Computed values

zinc-blende BiIn by r²SCAN-L -> volume 39.4 Å³ per atom [experiment: BiIn (P4/nmm): volume = 29.88 Å³/atom (diffraction)]
Al2Ga4PSb5 (space group P3m1, trigonal) by HSE -> volume 27.6 Å³ per atom
zinc-blende Si0.5Ge0.5 (space group F-43m, cubic), +0.75% strain applied along the [110] axis by HSE -> volume 21.5 Å³ per atom
rubidium lanthanum indium bromide (RbLaIn2Br6) (space group R3, rhombohedral) by GGA-PBEsol -> volume 39.8 Å³ per atom
Hf-Nb-Pd compound HfNb5Pd2 (space group Immm, orthorhombic) by GGA-PBEsol -> volume 17.1 Å³ per atom
Ru-Rh compound Ru5Rh3 (space group Amm2, orthorhombic) by r²SCAN+SOC -> volume 13.6 Å³ per atom
yttrium sulfide (Y2S3) (space group R-3, rhombohedral) by GGA-PBEsol -> volume 25.7 Å³ per atom [experiment: Y2S3 (P21/m): volume = 23.57 Å³/atom (293 K, diffraction)]
K2SSnTe2 (space group P3m1, trigonal) by PET-MAD-S 1.6 (machine-learned potential) -> volume 32.9 Å³ per atom
Y-Au-Al compound YAu2Al (space group Fm-3m, cubic) by AM05 -> volume 19.1 Å³ per atom
bismuth indium oxide (BiInO3) (space group Pna2_1, orthorhombic) by HSE -> volume 14.2 Å³ per atom [experiment: volume = 13.99 Å³/atom (diffraction)]
PbV2O6 (space group P-31m) by HSE12s -> volume 12.5 Å³ per atom
hexagonal OZr (space group P-62m, hexagonal), -0.8% strain applied along the [1-100] axis by HSE -> volume 12.6 Å³ per atom [experiment: unstrained OZr (Fm-3m): volume = 12.33 Å³/atom (diffraction)]
Hf-Ag-Zn compound HfAgZn2 (space group Immm, orthorhombic) by HSE -> volume 16.7 Å³ per atom
hcp Ti by PET-OMAD-S (machine-learned potential) -> volume 16.7 Å³ per atom [experiment: volume = 17.66 Å³/atom (diffraction)]
HfSn2S4Se2 (space group Cm), -1.2% biaxial strain in the (001) plane by HSE06+D3(BJ) -> volume 22.4 Å³ per atom
WMoSe4 (space group Cm), at 2 GPa by vdW-DF-cx -> volume 19.4 Å³ per atom
rubidium yttrium oxide (RbYO2) (space group R-3m, rhombohedral) by WC -> volume 16.8 Å³ per atom
NaLaSe2 (space group P-3m1) by GGA-PBEsol -> volume 28.5 Å³ per atom
hexagonal diamond Sn, ε_biax = -1% in the (0001) plane by r²SCAN -> volume 34.8 Å³ per atom [experiment: unstrained Sn (I41/amd): volume = 27.06 Å³/atom (298 K, diffraction)]
HfZrCu2 (space group P4mm) by HSE -> volume 17.3 Å³ per atom
CGe2Pb2Si (space group P3m1, trigonal) by r²SCAN -> volume 23.7 Å³ per atom
vanadium boride (VB2) (space group R-3m, rhombohedral), +1.6% strain applied along the [0001] axis by r²SCAN -> volume 8.4 Å³ per atom [experiment: unstrained VB2 (P6/mmm): volume = 7.82 Å³/atom (diffraction)]
delta-AuSn (space group P6_3/mmc, hexagonal) by r²SCAN+D3(BJ) -> volume 22.4 Å³ per atom [experiment: volume = 22.35 Å³/atom (diffraction)]
K2NiO2S2Sr2 (space group I4/mmm, tetragonal) by GGA-PBEsol -> volume 19.0 Å³ per atom
RaSSrTe (space group R3m, rhombohedral) by PET-MAD-S 1.6 (machine-learned potential) -> volume 36.5 Å³ per atom
Nb3Ni (space group Pm-3n) by HSE -> volume 16.1 Å³ per atom
Ga2Al2B2Sb5P (space group C2) by GGA-PBEsol -> volume 23.4 Å³ per atom
hafnium niobium nickel silicide (HfNbNiSi3) (space group Amm2, orthorhombic) by HSE -> volume 15.2 Å³ per atom
Ti-Pd-Zn compound TiPd3Zn2 (space group P4/mmm, tetragonal) by GGA-PBEsol -> volume 14.1 Å³ per atom
ZnAu2Al (space group P4/mmm) by DFT-LDA -> volume 15.2 Å³ per atom
TiPd7 (space group I4/mmm), +2.4% biaxial strain in the (100) plane by r²SCAN -> volume 15.1 Å³ per atom
B5N3PAs (space group Imm2), at 6 GPa by GFN1-xTB (tight binding) -> volume 8.2 Å³ per atom